Formula  Space group  Case  Theory  Remark  Result  expt.
Ba₃Ti₂SnO₉  P3̄m1, No. 164  neutral vacancy on the barium sublattice (V_Ba) (site 2 of 2), 30-atom supercell  HSE06  -  calculated widest band gap in the vicinity of the Fermi level 1.852 eV; calculated energy gap between occupied and unoccupied states 0.000 eV; net μ_spin per cell 2 μB; maximum local spin moment 0.546 μB  -
Ba2CaPd3O6  Fmmm  Ga substituting for Pd (site 2 of 2), 1 in 6  HSE06  -  calculated widest band gap in the vicinity of the Fermi level 2.092 eV; calculated energy gap between occupied and unoccupied states 2.092 eV; net μ_spin per cell 1 μB; maximum local spin moment 0.695 μB  -
inverse spinel NiFe₂O₄  Imma, No. 74  gallium dopant on a nickel site (Ga_Ni), 1/4 substitution  HSE06  doubtful  calculated widest band gap in the vicinity of the Fermi level 1.556 eV; calculated energy gap between occupied and unoccupied states 0.000 eV; net μ_spin per cell 33 μB; maximum local spin moment 4.162 μB  -
Cu₂HgGeS₃Se  Cm, No. 8  cadmium dopant on a mercury site (Cd_Hg), 1/4 substitution  HSE06  -  calculated widest band gap in the vicinity of the Fermi level 1.105 eV; calculated energy gap between occupied and unoccupied states 1.105 eV  -
In₅AlPSb₅  P1, No. 1  -  HSE06  -  calculated widest band gap in the vicinity of the Fermi level 0.403 eV; calculated energy gap between occupied and unoccupied states 0.403 eV  -
CsNa2SbSe4  I-42m  neutral Cs vacancy, 32-atom cell  HSE06  -  calculated widest band gap in the vicinity of the Fermi level 2.359 eV; calculated energy gap between occupied and unoccupied states 0.000 eV; maximum local spin moment 0.118 μB  -
Cd2Hg2Se3Te  P1  -  HSE06  -  calculated widest band gap in the vicinity of the Fermi level 0.398 eV; calculated energy gap between occupied and unoccupied states 0.398 eV  -
CsGaSe₂  C2, No. 5  -  HSE06  -  calculated widest band gap in the vicinity of the Fermi level 3.418 eV; calculated energy gap between occupied and unoccupied states 3.418 eV  -
HfGeO₄  C2/c, No. 15  boron dopant on a germanium site (B_Ge), 1/4 substitution  DD-RSH-CAM  -  calculated widest band gap in the vicinity of the Fermi level 4.787 eV; calculated energy gap between occupied and unoccupied states 0.000 eV; net μ_spin per cell 1 μB; maximum local spin moment 0.328 μB  -
IrAsTe  P213  -  HSE06  -  calculated widest band gap in the vicinity of the Fermi level 1.510 eV; calculated energy gap between occupied and unoccupied states 1.510 eV  -
NaAgF₄  I4/mcm, No. 140  neutral oxygen interstitial (Oᵢ), 24-atom supercell  HSE06  -  calculated widest band gap in the vicinity of the Fermi level 3.118 eV; calculated energy gap between occupied and unoccupied states 2.899 eV  -
wurtzite-stannite Cu₂ZnGeS₄  -  cobalt dopant on a copper site (Co_Cu), dopant: Co, 12.5%  HISS  -  calculated widest band gap in the vicinity of the Fermi level 1.956 eV; calculated energy gap between occupied and unoccupied states 1.956 eV; net μ_spin per cell 2 μB; maximum local spin moment 1.863 μB  undoped Cu2ZnGeS4 (orthorhombic, Pmn21): band gap = 2.04 eV
Mg₂Ag₄Ga₂OF₁₃  Pm, No. 6  intermediate pair  HSE06  -  calculated widest band gap in the vicinity of the Fermi level 1.519 eV; calculated energy gap between occupied and unoccupied states 1.478 eV; net μ_spin per cell 2 μB; maximum local spin moment 0.529 μB; E_int of the pair (< 0 for attraction) -0.117 eV  -
SnGe₃S₂Se₂  Cm, No. 8  neutral lithium interstitial (Liᵢ), 32-atom supercell  HSE06  -  calculated widest band gap in the vicinity of the Fermi level 1.260 eV; calculated energy gap between occupied and unoccupied states 0.000 eV  -
GaAl5P2As4  P3m1  -  r²SCANh  -  calculated widest band gap in the vicinity of the Fermi level 2.148 eV; calculated energy gap between occupied and unoccupied states 2.148 eV  -
rock-salt CdS  -  -  TASK  -  calculated widest band gap in the vicinity of the Fermi level 1.294 eV; calculated energy gap between occupied and unoccupied states 1.294 eV  CdS (hexagonal (greenockite)): band gap = 2.42 eV (direct)
KNaS  Pnma, No. 62  iodine dopant on a sulfur site (I_S), 1/8 substitution  r²SCAN+rVV10  -  calculated widest band gap in the vicinity of the Fermi level 2.860 eV; calculated energy gap between occupied and unoccupied states 0.000 eV  -
alpha′-Ga₂S₃  Cc, No. 9  -  B3PW91  -  calculated widest band gap in the vicinity of the Fermi level 3.220 eV; calculated energy gap between occupied and unoccupied states 3.220 eV  band gap = 3.05 eV (monoclinic, single crystal, 300 K, thermoreflectance)
PdCl₂  -  neutral vacancy on the chlorine sublattice (V_Cl) in a sheet, 36-atom supercell  HISS  -  calculated widest band gap in the vicinity of the Fermi level 2.340 eV; calculated energy gap between occupied and unoccupied states 2.340 eV; net μ_spin per cell 1 μB; maximum local spin moment 0.747 μB  -
CaCoS2O8  C2/m  -  PBE0-1/3  -  calculated widest band gap in the vicinity of the Fermi level 7.437 eV; calculated energy gap between occupied and unoccupied states 7.437 eV; maximum local spin moment 2.731 μB  -
SnGe2SiSe8  P-4  neutral Si vacancy, 48-atom cell  PBEsol  -  calculated widest band gap in the vicinity of the Fermi level 0.829 eV; calculated energy gap between occupied and unoccupied states 0.829 eV  -
GaAlSb2  Pmm2  Cd substituting for Ga (site 3 of 3), 1 in 6  HSE06  -  calculated widest band gap in the vicinity of the Fermi level 0.776 eV; calculated energy gap between occupied and unoccupied states 0.000 eV  -
ZnAl₄GeN₆  Cm, No. 8  carbon dopant on a nitrogen site (C_N) (site 4 of 4), 1/18 substitution  rVV10  -  calculated widest band gap in the vicinity of the Fermi level 2.102 eV; calculated energy gap between occupied and unoccupied states 0.685 eV  -
Cs2Hg3Se4  C2/m  Au substituting for Hg (next to 4 Se), 1 in 12  r²SCAN  -  calculated widest band gap in the vicinity of the Fermi level 1.140 eV; calculated energy gap between occupied and unoccupied states 0.268 eV  undoped Cs2Hg3Se4 (Ibam): band gap = 2.6 eV
MgCd₇Se₆Te₂  C2, No. 5  -  evGW0@r²SCAN  -  calculated widest band gap in the vicinity of the Fermi level 1.535 eV; calculated energy gap between occupied and unoccupied states 1.535 eV  -
Fe₂P₂O₇  P2₁/c, No. 14  -  HSE06  doubtful  calculated widest band gap in the vicinity of the Fermi level 3.957 eV  -
Sn₄PtS₉Se  Cm, No. 8  bromine dopant on a sulfur site (Br_S) (site 9 of 9), dopant: Br, 5.56%  HSE06+D3(BJ)  -  calculated widest band gap in the vicinity of the Fermi level 1.692 eV; calculated energy gap between occupied and unoccupied states 0.000 eV  -
Na₂ScAgF₆  R3, No. 146  neutral silver on the sodium site (Ag_Na) (site 1 of 2), 30-atom supercell  HSE06  -  calculated widest band gap in the vicinity of the Fermi level 4.603 eV; calculated energy gap between occupied and unoccupied states 4.603 eV  -
4H-SiC  P6₃mc, No. 186  cadmium dopant on a silicon site (Cd_Si) (site 2 of 2), 1/16 substitution  DD-r²SCANH  -  calculated widest band gap in the vicinity of the Fermi level 1.444 eV; calculated energy gap between occupied and unoccupied states 0.000 eV  undoped SiC (4H, P63mc): band gap = 3.23 eV (indirect)
MgBi₂Te₄  -  lead dopant on a bismuth site (Pb_Bi) in a sheet, 1/8 substitution  HSE06  -  calculated widest band gap in the vicinity of the Fermi level 1.400 eV; calculated energy gap between occupied and unoccupied states 0.000 eV  -
InGa₂Al₅As₈  Cm, No. 8  neutral vacancy on the aluminum sublattice (V_Al) (site 2 of 5), 32-atom supercell  PBEsol  doubtful  calculated widest band gap in the vicinity of the Fermi level 0.694 eV  -
double perovskite Sr₂AlTaO₆  Fm3̄m, No. 225  gadolinium dopant on a tantalum site (Gd_Ta), 1/4 substitution  r²SCAN  -  calculated widest band gap in the vicinity of the Fermi level 4.087 eV; calculated energy gap between occupied and unoccupied states 0.000 eV  -